Calculated properties

| Formula | Space group | Case | Functional | Cell volume per atom [Å^3/atom] | experiment |
|---|---|---|---|---|---|
| Hg<sub>4</sub>ZnS<sub>5</sub> | #119 | -0.5% [100] uniaxial strain | Hartree-Fock | 26.5 | - |
| CaY<sub>2</sub>Pt<sub>2</sub>Au | #107 | - | OFR2 | 21.4 | - |
| cristobalite-type AlPO<sub>4</sub> | #82 | ε<sub>biax</sub> = -3% in the (001) plane | GGA-PBEsol | 14.9 | unstrained AlPO4 (P3121): volume 12.86 Å³/atom (diffraction) |
| AuScTe<sub>2</sub> | #122 | - | HSE06 | 33.2 | - |